We ran PBE on Nb substituting for Ta in TiTaAl4 (Amm2) (1 in 6) and found that its lattice parameter a is 3.998 Å, its b-axis length is 3.929 Å, its unit cell dimension c is 12.27 Å, its mean distance between the dopant and its 12 nearest neighbours is 2.856 Å and its relative variation of the volume per atom is 0.041 %.

We ran r2SCAN on Si4Ge3Sn (P1) and found that its lattice parameter a is 3.996 Å, its b-axis length is 6.933 Å and its unit cell dimension c is 6.941 Å.

When WTiO4 (Cm) is calculated with r2SCAN, the lattice parameter a is 12.73 Å, the b-axis length is 3.814 Å, the unit cell dimension c is 6.564 Å, the crystallographic density Dx is 6.591 g cm⁻³, the mean NN distance is 1.887 Å and the interaxial angle β in the conventional cell is 110.8 degrees.

We ran PBEsol on Ru2CuAl (Pmn2_1) and found that its lattice parameter a is 4.321 Å, its b-axis length is 4.554 Å and its unit cell dimension c is 5.285 Å.

When a S_N center (next to 3 Si) in ordered Ge1.5Si1.5N4 (P-6) (1 in 16) is calculated with PBEsol, the lattice parameter a is 8.090 Å, the unit cell dimension c is 3.013 Å, the mean distance between the dopant and its 3 nearest neighbours is 2.140 Å and the relative variation of the volume per atom is 6.048 %.

We ran r2SCAN on a Pb_Sb center in Bi2SbSe3 (P-3m1) (1 in 4) and found that its lattice parameter a is 4.552 Å, its unit cell dimension c is 9.210 Å, its mean distance between the dopant and its 6 nearest neighbours is 3.108 Å and its relative variation of the volume per atom is 1.092 %.

When Ge3N4 (Fd-3m) is measured, a = 8.213 Å (powder, X-ray diffraction). We ran PBEsol on gamma-Ge3N4 (Fd-3m) and found that its lattice parameter a is 8.233 Å.

We ran PBEsol on a B_C center (next to 2 Hf and 4 Ti) in ordered Hf0.5Ti0.5C (P4/mmm) (1 in 16) and found that its lattice parameter a is 3.169 Å, its unit cell dimension c is 4.472 Å, its mean distance between the dopant and its 6 nearest neighbours is 2.283 Å and its relative variation of the volume per atom is 0.639 %.

We ran PBE on a Mn_Co center in CoNiSi4 (R-3m) (1 in 4) and found that its lattice parameter a is 3.811 Å, its unit cell dimension c is 18.72 Å, its mean distance between the dopant and its 8 nearest neighbours is 2.318 Å and its relative variation of the volume per atom is 0.698 %.

When a Mn_Zn center (site 4 of 4) in MgCdZn4O6 (P1) (1 in 8) is calculated with PBEsol, the lattice parameter a is 3.288 Å, the b-axis length is 5.298 Å, the unit cell dimension c is 8.779 Å, the mean distance between the dopant and its 4 nearest neighbours is 2.029 Å and the relative variation of the volume per atom is 0.717 %.

When lithium thioantimonite (R-3) is calculated with PBEsol, the lattice parameter a is 7.034 Å and the unit cell dimension c is 19.14 Å.

When an Al_Ni center (site 3 of 3) in Rb4Pd3Ni3S8 (C2) (1 in 6) is calculated with r2SCAN, the lattice parameter a is 5.884 Å, the b-axis length is 27.55 Å, the unit cell dimension c is 6.021 Å, the mean distance between the dopant and its 4 nearest neighbours is 2.292 Å and the relative variation of the volume per atom is 1.171 %.

We ran PBEsol on a N_O center (site 1 of 4) in W2ReO9 (Cmmm) (1 in 18) and found that its lattice parameter a is 7.437 Å, its b-axis length is 12.92 Å, its unit cell dimension c is 3.778 Å, its mean distance between the dopant and its 2 nearest neighbours is 1.924 Å and its relative variation of the volume per atom is 1.117 %.

Experimentally, MgI2 (P-3m1) has a = 4.148, c = 6.894 Å (hexagonal) and a density of 4.43 g/cm³ (298 K). When CdI2-type MgI2 (P-3m1) is calculated with r²SCAN+D3(BJ), the lattice parameter a is 4.149 Å, the unit cell dimension c is 6.900 Å, the crystallographic density Dx is 4.488 g cm⁻³, the mean NN distance is 2.917 Å and the mean spacing of neighbouring layers is 6.901 Å.

Experiment gives HfPdSi (Pnma) a = 6.57, b = 3.874, c = 7.565 Å (diffraction, on the paper's own axes). When HfPdSi (Pnma) is calculated with PBE, the lattice parameter a is 6.594 Å, the b-axis length is 3.892 Å and the unit cell dimension c is 7.603 Å.

We ran PBE on a N_O center in La6In2CO (P4/mmm) (1 in 4) and found that its lattice parameter a is 5.175 Å, its unit cell dimension c is 10.37 Å, its mean distance between the dopant and its 6 nearest neighbours is 2.563 Å and its relative variation of the volume per atom is 0.307 %.

We ran PBE on Cd substituting for Al in Ti2GaAl (Pmmm) (12.5% Cd) and found that its lattice parameter a is 2.832 Å, its b-axis length is 4.040 Å, its unit cell dimension c is 5.648 Å, its mean distance between the dopant and its 12 nearest neighbours is 2.887 Å and its relative variation of the volume per atom is 0.883 %.

We ran PBEsol on a Mg_Ga center (next to 3 As and 1 Sb) in Ga3AsSb2 (P3m1) (1 in 12) and found that its lattice parameter a is 4.235 Å, its unit cell dimension c is 10.40 Å, its mean distance between the dopant and its 4 nearest neighbours is 2.640 Å and its relative variation of the volume per atom is 0.791 %.

When Ni (Fm-3m) is measured, a = 3.52 Å and the density is 8.91 g/cm³ (fcc, 298 K). When Ni (Fm-3m) is calculated with PBE, the lattice parameter a is 3.519 Å, the crystallographic density Dx is 8.947 g cm⁻³, the mean NN distance is 2.488 Å and the mean interatomic distance between nickel and its 12 nearest neighbouring atoms is 2.488 Å.

Experimentally, BaPbO3 (Pm-3m) has a = 4.273 Å (cubic perovskite) and a density of 8.3 g/cm³ (perovskite). We ran LDA on cubic barium metaplumbate (Pm-3m) and found that its lattice parameter a is 4.253 Å, its crystallographic density Dx is 8.474 g cm⁻³, its mean NN distance is 2.303 Å and its mean interatomic distance between lead and its 6 nearest neighbouring atoms is 2.126 Å.

Experiment gives PdCoO2 (R-3m) a = 2.83, c = 17.743 Å (delafossite). When delafossite PdCoO2 (R-3m) is calculated with PBE, the lattice parameter a is 2.861 Å, the unit cell dimension c is 17.83 Å, the crystallographic density Dx is 7.777 g cm⁻³, the mean NN distance is 1.936 Å and the shortest nearest-neighbor distance is 1.912 Å.

When a F_N center (next to 3 Nb and 3 Ta) in TaNb2N3 (P2_1/m) (8.33% F) is calculated with PBEsol, the lattice parameter a is 5.455 Å, the b-axis length is 3.080 Å, the unit cell dimension c is 7.652 Å, the mean distance between the dopant and its 6 nearest neighbours is 2.376 Å and the relative variation of the volume per atom is 1.856 %.

We ran PBE+D3(BJ) on an In_Si center in PbSiAs2 (R3m) (under -1.5% of biaxial strain in the (0001) plane (on the ordered crystal's own axes), 1 in 7) and found that its lattice parameter a is 3.820 Å, its mean distance between the dopant and its 4 nearest neighbours is 2.678 Å and its relative variation of the volume per atom is 0.007 %.

We ran PBE on an Al_Zn center (site 1 of 4) in ordered Mg0.2Zn0.8O (R3m) (25% Al) and found that its lattice parameter a is 3.219 Å, its unit cell dimension c is 42.51 Å, its mean distance between the dopant and its 4 nearest neighbours is 1.868 Å and its relative variation of the volume per atom is 2.972 %.